DFT results

Task: estimate the EAM (force field) result for Fe3Co2Ni [P-3m1].
Answer: incompressibility 168 GPa

Q: What does EAM (force field) give for Fe₂Pt₃Pd₃ [P4mm]?
A: The incompressibility is 231 GPa.

Task: estimate the DFT (PBEsol) result for In2GaAlP4 [R3m] (at 1 GPa).
Answer: lowest ω_opt(Γ) (< 0 if imaginary) 44.26 cm^-1

Task: estimate the PET-MAD-S 1.6 (machine-learned potential) result for Mg₃B₂O₆ [Pnnm] (+1.5% biaxial strain in the (010) plane).
Answer: mean atomic volume 9 Å3/atom
As measured, unstrained Mg3B2O6 (Pnnm) has a volume of 9.29 Å³/atom (diffraction).

Q: What does DFT-LDA give for HgAl2Te4 [I-4] (at 4 GPa)?
A: The hole effective mass (harmonic mean over directions) is 0.221 mₑ.

Task: estimate the PBEsol+SOC result for Al₃PAs₂ [Imm2] (+1% uniaxial strain along [010]).
Answer: hole effective mass (harmonic mean over directions) 0.274 mₑ

Task: estimate the DFT (PBE) result for lithium niobite (LiNbO₂) (+0.5% biaxial strain in the (0001) plane).
Answer: strain energy 0.636 meV atom⁻¹ and mean in-plane stress σ∥ (positive = tensile) 2.530 GPa

Task: estimate the DFT (PBEsol) result for HfWNi2 [Pmmm].
Answer: formation energy from the elements -0.1 eV/atom

Q: What does HSE03 give for ZrTiSn₂S₈ [C2/m]?
A: The calculated minimum direct energy gap is 0.810 eV.

Q: What does PBE+D3(BJ) give for CdI2 [R-3m]?
A: The incompressibility is 18 GPa.
Experimentally, CdI2 (phase not stated) has a bulk modulus of 17.4 GPa.

Q: What does CHGNet 0.3.0 (machine-learned potential) give for HfVO₄ [Pmn2₁]?
A: The lowest ω_opt(Γ) (< 0 if imaginary) is 35.28 cm^-1.

Q: What does PET-MAD-S 1.6 (machine-learned potential) give for AlB2-type zirconium diboride [P6/mmm] (-3.6% biaxial strain in the (0001) plane, other dimensions held) (remark: without LO-TO splitting)?
A: The highest phonon wavenumber at q = 0 (without LO–TO splitting) is 810 cm^-1.

Task: estimate the PET-MAD-S 1.6 (machine-learned potential) result for ordered InTe₀.₅S₀.₅ [Fmmm] (+1.6% biaxial strain in the (001) plane, other dimensions held).
Answer: strain energy 2.686 meV atom⁻¹ and mean in-plane stress σ∥ (positive = tensile) 0.889 GPa

Q: What does DFT (PBE) give for a 2D form of zinc dichloride (-2% biaxial strain in its plane)?
A: The ionization potential (IP) is 7.7 eV.

Q: What does DFT (PBEsol) give for Ca₂TiPtO₆ [C2/m]?
A: The calculated minimum direct energy gap is 1.147 eV.

Task: estimate the LAK result for ordered GaAs₀.₂Sb₀.₈ [P4/mmm].
Answer: density of states within about 0.2 eV of the Fermi energy 0.435 states/eV per atom